Simulation summary

* TiNbGe2Si2 (C2): PET-OMAD-S (machine-learned potential) shear modulus (Hill average) 104.6 GPa, Young's modulus (Hill average) 251.6 GPa, Poisson's ratio (Hill average) 0.203
* wolframite InTaO4 (P2/c), (001) surface plane, 10.3 Å film: DFT (PBEsol) surface energy 1.4 J/m²
* TlAlPAs (P3m1), (11-20) surface plane, 8.2 Å film: DFT (PBEsol) electron affinity 4.2 eV
* rutile-type IrO2: DFT (PBE) density of states within about 0.2 eV of the Fermi level 0.512 states/eV per atom
* berndtite (SnS2) (P-3m1), nanosheet, 1 layer: rev-vdW-DF2 energy of formation -0.4 eV per atom
* Pd3Pt5 (I4/mmm): DFT (PBEsol) density 18.18 g/cm³, mean distance to the nearest neighbour 2.754 Å, lattice constant a 5.508 Å, lattice constant c 7.797 Å, mean distance from Pt to its 12 nearest neighbours 2.755 Å, mean distance from Pd to its 12 nearest neighbours 2.755 Å
* PdSi (P213), (001) surface plane, 4.8 Å film: DFT (r2SCAN) density of states within about 0.2 eV of the Fermi level 0.251 states/eV per atom
* beta-MgCl2 (P-3m1): PBE+D3(BJ) mean electronic relative permittivity 2.877, long-wavelength refractive index (mean over directions) 1.696, birefringence (extraordinary less ordinary index) -0.075 [expt.: MgCl2 (R-3m): refractive index 1.59 (298 K)]
* Ta2NbAl9 (C2/m), (100) surface plane, 20.4 Å film: DFT (PBE) density of states within about 0.2 eV of the Fermi level 0.325 states/eV per atom
* SnGeSi4 (Cm), P at the Si position (site 3 of 8), 1 in 24: DFT (r2SCAN) substitution energy 0.2 eV
* zinc-blende AlAs, (110) surface plane, 4.1 Å film: DFT (PBE) surface energy 0.6 J/m²
* PdAu3 (C2/m): PET-MAD-S 1.6 (machine-learned potential) volume 17 Å³ per atom
* AgBiAsI (R3m), (11-20) surface plane, 6.2 Å film: PBE+D3(BJ) (remark: doubtful: it includes the strain energy of another functional's geometry) surface energy 0.5 J/m²
* InGaAl2O6 (R3), neutral In-on-Al antisite (site 1 of 2), 40-atom cell: DFT (PBE) mean outward shift of the defect site's first shell of neighbours 0.169 Å, largest shift of a host atom 0.230 Å
* MgAg2 (Cmcm), (001) surface plane, 11.9 Å film: DFT (r2SCAN) density of states within about 0.2 eV of the Fermi level 0.326 states/eV per atom
* RhPtAl2 (P4/mmm): DFT-LDA energy of formation -1.0 eV per atom
* HfZrBr7Cl (P1): PET-OMAD-S+D3(BJ) (machine-learned potential) shear modulus (Hill average) 8.55 GPa, Young's modulus (Hill average) 21.48 GPa, highest zone-centre vibration of the computed cell 290.0 cm⁻¹, energy of mixing from HfZrCl8 and HfZrBr8 in the P2 structure 0.670 meV/atom
* ordered In0.5Ga0.5Se (R3m), nanosheet, 1 layer: r2SCAN+D3(BJ) theoretical band gap 2.0 eV
* CoAl6 (C2/m), (001) surface, 19.0 Å film: optB88-vdW (remark: doubtful: it includes the strain energy of another functional's geometry) surface energy 1.0 J/m²
* rutile TiO2, N at the O position, under -1.2% of biaxial strain in the (001) plane, 1 in 16: revPBE substitution energy 4.7 eV
* alpha-GeS, nanosheet, 2 layers: rev-vdW-DF2 mean distance to the nearest neighbour 2.434 Å, height between the outermost atoms 7.902 Å, mean spacing of the layers 5.285 Å
* layered LiTiO2, (11-20) surface plane, 4.3 Å film: DFT (PBEsol) work function 2.9 eV
* YIn3N4 (Pm-3m), Si at the N position (next to 4 In and 2 Y), 1 in 16: DFT-LDA density of states within about 0.4 eV of the Fermi level 0.154 states/eV per atom
* Suzuki phase Na6MnCl8: DFT (PBE) largest spin moment on one atom 4.396 μB
* HfTiN2 (Pmmn), (001) surface, 5.3 Å film: DFT-LDA work function 3.4 eV
* Na2Mg2SbAs (Pmma), (110) surface plane, 9.0 Å film: PET-MAD-S 1.6 (machine-learned potential) surface energy 0.6 J/m²
* C (R-3m): DFT-LDA volume 8 Å³ per atom [expt.: C (Fd-3m): volume 5.67 Å³/atom (diffraction)]
* Zr2CN (C2/m), (010) surface plane, 4.9 Å film: PET-OMat-S (machine-learned potential) surface energy 3.0 J/m²
* Hg4ZnSeTe4 (R3m): DFT (PBEsol) energy of formation -0.2 eV per atom
* tetragonal LaVO4 (I41/amd), Sn at the vanadium position, 1 in 6: DFT-LDA (remark: doubtful) net spin moment of the cell 0.999 μB
* Ti4NbN5 (C2/m), O at the N position (next to 2 Nb and 4 Ti), 1 in 15: DFT (PBE) density of states within about 0.4 eV of the Fermi level 0.422 states/eV per atom
* ZnSe (P4/nmm): DFT-LDA volume 21 Å³ per atom [expt.: ZnSe (F-43m): volume 22.76 Å³/atom (diffraction)]